compound  space group  case  measured  theory  remark  volume [Å³/atom]
MgHg₂Te₃ (magnesium mercury telluride)  No. 36  -  -  CAM-B3LYP  -  34.9
L12 TaCo₃  -  -  volume = 12.36 Å³/atom (diffraction)  EAM (force field)  -  12.3
KSeO₄  No. 2  -  -  PBE0  -  18.2
Ti₃Cu₂NiGaAl₂  No. 38  -  -  PBEsol  -  14.0
SbInTe₃  No. 11  -  -  PET-OMAD-S (machine-learned potential)  -  31.3
MgGeO₃ ilmenite  -  +1.5% biaxial strain in the (10-10) plane  unstrained MgGeO3 (R-3): volume = 9.67 Å³/atom (diffraction)  r2SCAN  -  9.9
KBC  No. 194  -  -  LDA  -  11.0
Au-Ag-Al compound Au₃Ag₃Al₂  No. 189  -  -  PET-OMAD-S (machine-learned potential)  -  16.5
Sr-Zn-Ga compound SrZnGa  No. 44  -  -  HSE03+SOC  -  24.2
LaSb₂O₄Cl  No. 123  -  -  PBEsol  -  16.2
Mn₂InGe (manganese indium germanide)  No. 107  -  -  PET-OMat-S (machine-learned potential)  -  15.4
Ni-Al compound NiAl₇  No. 225  -  -  PET-OMat-S (machine-learned potential)  -  15.2
MgGa₂O₃Se  No. 1  -  -  SevenNet-l3i5 (machine-learned potential)  -  16.1
CaLaNiCu  Amm2  -3% uniaxial strain along [001]  -  PET-OMAD-S (machine-learned potential)  doubtful: it relaxed to a cell whose proportions differ from the given one's by over 8%  21.8
BiSbAlS4Br  Cm  -2.4% biaxial strain in the (001) plane  -  MACE-MPA-0+D3(BJ) (machine-learned potential)  -  23.0
CdZnTe₂ (cadmium zinc telluride)  No. 160  -  -  PET-OMat-S (machine-learned potential)  -  32.9
BeZn₃O₄ (beryllium zinc oxide)  No. 121  at 2.5 GPa  -  HSE06  -  10.2
α-KrF₂  No. 139  at 4 GPa  -  r2SCAN+rVV10  -  15.1
V-Ru compound V₅Ru  No. 65  -0.75% biaxial strain in the (100) plane  -  PBEsol  -  12.8
Ca3Cd2  P-3m1  -  -  r2SCAN+SOC  -  32.6
Bi₂S₃ (bismuth sulfide)  No. 11  -  Bi2S3 (Pnma): volume = 24.91 Å³/atom (diffraction)  PBEsol  -  28.2
wurtzite CdTe  -  -  CdTe (F-43m): volume = 34.01 Å³/atom (diffraction)  r2SCAN  -  35.3
CaIn₂O₄ (calcium indium oxide)  No. 11  -  -  r2SCAN  -  14.1
Cu₃TaS₄ (copper tantalum sulfide)  No. 215  -  -  r2SCAN  -  18.6